PET-MAD-S 1.6 (machine-learned potential) gives Ga₃B₂As₄Sb (R3m) a volume of 20.0 Å³ per atom.
PBEsol predicts that MgBeGe₂P₄ (I-4) (biaxially strained by -1% in the (110) plane) has a lowest optical phonon at the zone centre (negative if imaginary) of 105.8 cm⁻¹.
MS0 predicts that Ca2Ta2O7 (Fd-3m) (-3% uniaxial strain along [111]) has an energy relative to the unstrained cell of 11.09 meV/atom and a uniaxial stress, positive in tension of -8.818 GPa.
PET-OMAD-S (machine-learned potential) gives TiNb2CN2 (I4mm) a shear modulus (Hill average) of 169.7 GPa, a Young's modulus (Hill average) of 422.0 GPa, an elastic constant C11 of 493.9 GPa, an elastic constant C12 of 245.7 GPa, an elastic constant C13 of 105.1 GPa and an elastic constant C33 of 568.5 GPa.
MACE-MPA-0 (machine-learned potential) predicts that In₄NAs₃ (Amm2) (biaxially strained by -2.25% in the (001) plane) has a lowest optical phonon at the zone centre (negative if imaginary) of 42.67 cm⁻¹.
r2SCAN+rVV10 predicts that Hf₂Ti₂CN₃ (P-3m1) (constrained to the Hf₂Zr₂CN₃ lattice) has a density of states within about 0.2 eV of the Fermi level of 0.331 states/eV per atom.
Experiment gives Bi2Te3 (R-3m) a band gap of 0.13 eV (tetradymite-type, 300 K). sX-LDA predicts that alpha-dibismuth tritelluride has a calculated band gap of 0.65 eV.
SG4 gives Ti₃ZnC (Pm-3m) a volume of 14.0 Å³ per atom.
PBEsol predicts that WPd₄ (I4/m) (constrained to the WNi₄ lattice) has a resistivity times mean free path, ρλ (along c) of 9.069 10⁻¹⁶ Ω m².
PBEsol gives InGa₄P₄Sb (R3m) a volume of 22.7 Å³ per atom.
r²SCAN gives Pb₂Sn₂S₃Se (Cm) a formation energy of -0.54 eV per atom.
r²SCAN predicts that FePd₂Al₃ (P-3m1) (remark: not the ground state) has a calculated band gap of 0.00 eV.
HSE06 gives IrRh₂Al₃ (P4/mmm) an elastic constant C33 of 395.0 GPa, an elastic constant C44 of 125.4 GPa, a Poisson's ratio (Hill average) of 0.269, a longitudinal speed of sound in a polycrystal of 6.291 km/s, a transverse speed of sound in a polycrystal of 3.536 km/s and an elastic Debye temperature of 496.4 K.
PBEsol gives TiV2Ru (F-43m) (remark: without LO-TO splitting) a highest zone-center phonon of 289 cm⁻¹.
PBEsol gives Na₆OPo₂ (P-3m1) a volume of 24.5 Å³ per atom.
PET-OMAD-S (machine-learned potential) gives MgZnS2 (I41/amd) a formation energy of -1.02 eV per atom.
PBEsol+U gives HfZrRh2As2 (P-4m2) a hole mass (harmonic mean over directions) of 0.325 m_e, a shear modulus (Hill average) of 62.63 GPa, a Young's modulus (Hill average) of 167.0 GPa, an elastic constant C11 of 258.4 GPa and an elastic constant C12 of 107.9 GPa.
r²SCAN gives K₂PtS₂ (Immm) (+3% biaxial strain parallel to (010), zero out-of-plane strain) a mean distance to the nearest neighbour of 2.773 Å, a shortest distance from K to its first shell of neighbours of 3.333 Å and a longest distance from K to its first shell of neighbours of 4.159 Å.
PBEsol gives NbZn2Ga (P4/mmm) a resistivity times mean free path, ρλ (mean over directions) of 16.82 10⁻¹⁶ Ω m², a resistivity times mean free path, ρλ (in the basal plane) of 16.46 10⁻¹⁶ Ω m², a resistivity times mean free path, ρλ (along c) of 17.59 10⁻¹⁶ Ω m², a Poisson's ratio (Hill average) of 0.243, a longitudinal speed of sound in a polycrystal of 5.614 km/s and a transverse speed of sound in a polycrystal of 3.272 km/s.
AM05 predicts that TaSn₂ (I4/mcm) has a density of states within about 0.4 eV of the Fermi level of 0.556 states/eV per atom.
rVV10 predicts that WVSe₂Te₂ (P3m1) has an elastic constant C13 of 13.10 GPa, an elastic constant C33 of 51.77 GPa, an elastic constant C44 of 10.51 GPa, a largest spin moment on one atom of 0.880 μB and a Poisson's ratio (Hill average) of 0.260.
PBEsol+D3 predicts that BaSrAgBi (F-43m) has a volume of 32.8 Å³ per atom.
r2SCAN+SOC predicts that MoCu₂ (P4/mmm) has a volume of 17.1 Å³ per atom.
r2SCAN+rVV10 predicts that ScTaTiFe3 (I4/mmm) has a density of states within about 0.4 eV of the Fermi level of 0.458 states/eV per atom and an energy of mixing from ScTi2Fe3 and ScTa2Fe3 in the P4/mmm structure of -20.91 meV/atom.
Experimentally, KAg2PS4 (I-42m) has a band gap of 2.92 eV (powder, optical absorption edge). vdW-DF3-opt1 gives KAg2PS4 (I-42m) a calculated band gap of 1.13 eV.
N12 gives LiGaSe₂ (lithium gallium diselenide) (I-42d) a bulk modulus of 39 GPa.
revM06 gives Rb₂InBiI₆ (R-3) (constrained to the Cs₂InBiI₆ lattice) a calculated band gap of 2.98 eV.
PET-MAD-S 1.6 (machine-learned potential) predicts that ScLiS2 (P3m1) has a lowest optical phonon at the zone centre (negative if imaginary) of 170.5 cm⁻¹.
optB88-vdW predicts that Ta3Mo5 (Im-3m) has a volume of 16.5 Å³ per atom.
In experiments on unstrained Cd3ZnO4 (alloy, Fm-3m), the optical gap is 2.8 eV. r²SCAN predicts that Cd₃ZnO₄ (P-43m) (biaxially strained by -1% in the (110) plane) has a calculated band gap of 0.18 eV.
PBEsol predicts that CsMgBr₃ (caesium magnesium bromide) (P6₃/mmc) has a volume of 31.9 Å³ per atom.
PBEsol predicts that LaYPtPd (Amm2) has a bulk modulus of 92 GPa.